DFT results

compound & space group & system & measured & theory & remark & result \\
\hline
CsRb3H2Br2 & I4/mmm & - & - & SevenNet-0 (machine-learned potential) & - & volume 41.6 Å³ per atom \\
MgZn2O3 & Cmc21 & Cmc21 order with 44% unlike pairs & - & SevenNet-l3i5+D3(BJ) (machine-learned potential) & - & volume 12.1 Å³ per atom \\
GaBNP & Cm & - & - & PET-MAD-S 1.6 (machine-learned potential) & - & volume 12.1 Å³ per atom \\
Mn3NiN & P4/mmm & [110] axis strained uniaxially by +1% & - & DFT-PBEsol & - & lattice constant a 3.702 Å; lattice constant c 3.721 Å; density 7.733 g/cm³; mean distance to the nearest neighbour 2.003 Å; shortest distance from N to its first shell of neighbours 1.851 Å; longest distance from N to its first shell of neighbours 1.860 Å \\
TiTaRuAg & F-43m & under 2 GPa & - & DFT-PBE & - & lattice constant a 6.389 Å; density 11.15 g/cm³; mean distance to the nearest neighbour 2.766 Å; mean distance from the Ag site to its 8 nearest neighbours 2.766 Å \\
CuPt-ordered InP0.5As0.5 & - & ε_biax = -1% in the (0001) plane & - & DFT-PBEsol & - & strain normal to the (0001) plane 0.619 % \\
alpha-GeTe & R3m & +1.6% biaxial strain in the (11-20) plane, other dimensions held & - & CHGNet 0.3.0 (machine-learned potential) & - & energy relative to the unstrained cell 3.461 meV/atom; mean in-plane stress, positive in tension 1.216 GPa \\
SbGa2N3 & P3m1 & - & - & DFT (LDA) & - & density of states within about 0.4 eV of the Fermi level 0.186 states/eV per atom \\
AlPO4 & I-4 & +2.4% uniaxial strain along [110], other dimensions held & - & AM05 & doubtful & hole mass (harmonic mean over directions) 9.181 m_e \\
Sn2SSe3 & P3m1 & -1% biaxial strain in the (0001) plane & - & PBE+D3(BJ) & - & volume 24.5 Å³ per atom \\
β-Si3N4 & P63/m & -0.5% biaxial strain in the (0001) plane & - & DFT-PBEsol & - & strain normal to the (0001) plane 0.219 % \\
zincblende GaN & F-43m & [111] axis strained uniaxially by -1.5% & unstrained GaN (F-43m): a = 4.49 Å; unstrained GaN (zincblende, F-43m): density = 6.095 g/cm³ & DFT-PBE & - & lattice constant a 4.535 Å; density 5.965 g/cm³; mean distance to the nearest neighbour 1.954 Å; shortest distance from Ga to its first shell of neighbours 1.954 Å; longest distance from Ga to its first shell of neighbours 1.967 Å; mean transverse strain 0.266 % \\